DFT results

NaCaCrVO4 [P2/m, No. 10] by r2SCAN meta-GGA -> atomic volume 10.8 Å3/atom
Ni2HfO4 [Pnma, No. 62] by r2SCAN+U -> atomic volume 10.0 Å3/atom
Cr2NbO6 [P42/mnm, No. 136] by r2SCAN+U -> atomic volume 10.4 Å3/atom
CmPS3 [P21/m, No. 11] by HSE06+D3 -> atomic volume 19.1 Å3/atom
WMo3N6 [Cm, No. 8] by r2SCAN meta-GGA -> atomic volume 10.8 Å3/atom
Ca3Y2Sb4 [P21, No. 4] by r2SCAN meta-GGA -> atomic volume 30.0 Å3/atom
AlV2O4 [Imma, No. 74] by r2SCAN+U -> atomic volume 9.9 Å3/atom [experiment: AlV2O4 (Fd-3m): volume 9.82 Å³/atom (diffraction)]
Mn3Al4Si2 [C2, No. 5] by r2SCAN meta-GGA -> atomic volume 12.9 Å3/atom
Ir2WO7 [Pmmm] by r2SCAN+rVV10 -> atomic volume 13.3 Å3/atom
FeInHf2O6 [P21/c, No. 14] by r2SCAN+U -> atomic volume 12.8 Å3/atom
RhSiSb [P21, No. 4] by r2SCAN+rVV10 -> atomic volume 19.3 Å3/atom
BaHgGe2O6 [P-1, No. 2] by r2SCAN meta-GGA -> atomic volume 15.3 Å3/atom
Y7Ge [C2/m] by r2SCAN meta-GGA -> atomic volume 31.2 Å3/atom
VSbF8 [P21/c, No. 14] by r2SCAN+rVV10 -> atomic volume 13.8 Å3/atom
Zr2SiSe6 [P21/c, No. 14] by r2SCAN+rVV10 -> atomic volume 25.9 Å3/atom
FeNiAl2 [Fm-3m, No. 225] by r2SCAN meta-GGA -> atomic volume 11.8 Å3/atom
MgSnSb2 [Pna21, No. 33] by r2SCAN+rVV10 -> atomic volume 34.4 Å3/atom
Sr2O(O3) [Cmcm, No. 63] by r2SCAN meta-GGA -> atomic volume 16.1 Å3/atom [experiment: Sr2O(O3) (I4/mmm): volume 13.76 Å³/atom (diffraction)]
Ag2ZnRuO4 [C2/c, No. 15] by r2SCAN meta-GGA -> atomic volume 12.7 Å3/atom
CaFeN2 [Fdd2, No. 43] by r2SCAN meta-GGA -> atomic volume 12.4 Å3/atom
YMg3AsP2 [P3m1, No. 156] by r2SCAN+rVV10 -> atomic volume 20.8 Å3/atom
Cs2MgTe2 [Ibam, No. 72] by r2SCAN+rVV10 -> atomic volume 44.2 Å3/atom
CsTaSeS2 [Cmc21, No. 36] by r2SCAN+rVV10 -> atomic volume 28.4 Å3/atom
NiAsO4 [P21/c, No. 14] by r2SCAN+U -> atomic volume 9.4 Å3/atom
Ga2MoO5 [C2/m, No. 12] by r2SCAN meta-GGA -> atomic volume 11.9 Å3/atom
Mg2SnPBr3 [P-3m1, No. 164] by r2SCAN+rVV10 -> atomic volume 25.1 Å3/atom
ThGaSi [Imma, No. 74] by r2SCAN meta-GGA -> atomic volume 21.4 Å3/atom
CuMnFeO4 [P4122, No. 91] by r2SCAN meta-GGA -> atomic volume 10.6 Å3/atom
Bi2Sb2TeSe5 [P-1, No. 2] by r2SCAN+rVV10 -> atomic volume 30.4 Å3/atom
Ca2Ag2SiO5 [P-1, No. 2] by r2SCAN meta-GGA -> atomic volume 13.9 Å3/atom
MnCo2Sn3 [Cmmm, No. 65] by r2SCAN meta-GGA -> atomic volume 17.9 Å3/atom
KSrHfNbO6 [F-43m, No. 216] by r2SCAN meta-GGA -> atomic volume 13.4 Å3/atom